First-principles data

Formula, Symmetry, Case, Method, Result, experiment
HfGeF8, P42/m, -, r2SCAN+rVV10, density 4.26 g/cm3; signed distance to the hull of all other phases (positive above) 30 meV per atom; E_coh 5.10 eV atom⁻¹, -
Ni3Sn-type LaAl3, "P63/mmc, No. 194", -, r2SCAN, density 4.07 g/cm3; E_coh 4.16 eV atom⁻¹; Fermi-level density of states 0.34 per eV per atom, density 4.12 g/cm³ (X-ray density)
Ce2Ni2In, "P4/mbm, No. 127", -, r2SCAN, bulk elastic modulus 91 GPa, -
half-Heusler ZrNiSn, "F-43m, No. 216", -, r2SCAN, formation energy -0.8 eV atom⁻¹, -
CsMoF4, "P4/mmm, No. 123", -, r2SCAN, V/N 19 Å³ per atom, -
FeBeB, "Pnma, No. 62", without spin polarization, r2SCAN, bulk elastic modulus 265 GPa, -
(C3H3N3)2(I2), "P-1, No. 2", -, r2SCAN+D4, signed distance to the hull of all other phases (positive above) 418 meV per atom, -
NaBeAs, P-6m2, -, HSE06, calculated energy band gap 1.0 eV, -
AlTaO4, "C2/m, No. 12", -, HSE06, calculated energy band gap 5.8 eV, -
MoCrB4, P-6m2, -, r2SCAN, bulk elastic modulus 286 GPa, -
MnHg8O, "C2/m, No. 12", -, PBEsol, net magnetic moment μ 0.0 Bohr magnetons per atom, -
L12 YPt3, "Pm-3m, No. 221", -, PBE, formation energy -1.0 eV atom⁻¹, "formation enthalpy -348 kJ/mol (give or take 0.021, by direct synthesis calorimetry)"